{"formula": "TiNbZn₄", "sg": "F-43m", "xc": "LDA", "calculated band gap [eV]": 0.00}
{"formula": "AuGaTe₂", "sg": "I-42d", "case": "lattice fixed to that of AuAlTe₂", "xc": "PBEsol+SOC", "remark": "doubtful: so small a gap may close between the k-points", "calculated band gap [eV]": 0.04}
{"formula": "Sr2AlTaO6", "sg": "P4/mmm", "xc": "r²SCAN", "calculated band gap [eV]": 1.51}
{"formula": "La₂PdIrIn₄", "sg": "Amm2", "xc": "BEEF-vdW", "calculated band gap [eV]": 0.00}
{"formula": "CaMo₂O₄", "sg": "I4₁/amd", "xc": "r2SCANh", "calculated band gap [eV]": 2.13}
{"formula": "FrMgI₃", "sg": "P6₃/mmc", "xc": "B3PW91", "calculated band gap [eV]": 4.58}
{"formula": "MnP-type WP", "sg": "Pnma", "case": "biaxial ε_∥ = +1%, (010) plane", "experiment": "unstrained WP (B31, Pnma): band gap 0 eV (a metal, no gap)", "xc": "HSE06", "calculated band gap [eV]": 0.00}
{"formula": "LaAgO₃", "sg": "Ama2", "case": "lattice fixed to that of LaCuO₃", "xc": "HSE06", "remark": "doubtful: two programs disagree under PBEsol", "calculated band gap [eV]": 2.94}
{"formula": "double perovskite Ba₂CaWO₆", "sg": "Fm-3m", "experiment": "Ba2CaWO6 (I4/m): band gap 3.6 eV (powder, diffuse reflectance)", "xc": "HSE06", "calculated band gap [eV]": 4.32}
{"formula": "Ti₃In", "sg": "I4/mmm", "xc": "rSCAN", "calculated band gap [eV]": 0.00}
{"formula": "TiAu", "sg": "P4/mmm", "xc": "HSE06", "calculated band gap [eV]": 0.00}
{"formula": "CaSiN₂", "sg": "I-42d", "experiment": "CaSiN2 (Pbca): optical gap 4.5 eV (at an unstated temperature, by diffuse reflectance)", "xc": "PBEsol", "calculated band gap [eV]": 3.98}